First-principles data

| Compound | Symmetry | Case | Theory | Remark | Theoretical VBM–CBM gap [eV] | measured |
|---|---|---|---|---|---|---|
| monoclinic InNbO4 | P2/c | - | HSE06 hybrid DFT | - | 4.9 | - |
| EuBiW2O9 | Pnma | on the r2SCAN structure | CAM-B3LYP | - | 6.2 | - |
| monoclinic BaGa2Ge2O8 | P21/c | - | HSE06 hybrid DFT | - | 5.3 | - |
| chalcopyrite CuGaTe2 | I-42d | on the r2SCAN+rVV10 structure | mTASK | - | 1.2 | band gap = 1.24 eV (chalcopyrite) |
| Rb3Sb2Br9 | P-3m1 | - | DFT (PBEsol) | - | 1.7 | optical gap = 2.48 eV |
| sillenite Bi12GeO20 | - | on the r2SCAN structure | G₀W₀@r2SCAN | - | 3.8 | band gap = 3.25 eV (photoconductivity) |
| hexagonal Cs2W3O9(TeO3) | P63 | - | r2SCAN+rVV10 | - | 3.2 | - |
| monoclinic CsInTe2 | C2/c | on the r2SCAN+rVV10 structure | PBE0 | - | 3.0 | CsInTe2 (I4/mcm): band gap = 2.16 eV |
| rhombohedral Cr2(SO4)3 | R-3 | - | revPBE | - | 1.8 | - |
| orthorhombic BaCoF4 | Cmc21 | - | B3LYP | - | 4.9 | - |
| spinel HgIn2S4 | - | - | vdW-DF3-opt2 | - | 0.3 | band gap = 2.0 eV (spinel, 300 K, direct, optical) |
| brown phase BaNd2CuO5 | - | - | r2SCAN0 | 4f levels left out | 4.8 | - |
| Tl4CdI6 | P4/mnc | on the r2SCAN+rVV10 structure | HLE17 | - | 2.7 | band gap = 2.8 eV |
| orthorhombic Sr4V2O4(Se2O5)(SeO3)4 | Fdd2 | on the r2SCAN structure | LC-ωPBE | - | 9.7 | band gap = 2.66 eV (powder, UV-vis diffuse reflectance) |
| monoclinic Rb3Nb2AsSe11 | Cc | - | r2SCANh | - | 2.0 | - |
| Ba3Bi2TeO9 | P-3c1 | on the r2SCAN structure | CAM-B3LYP | - | 5.9 | - |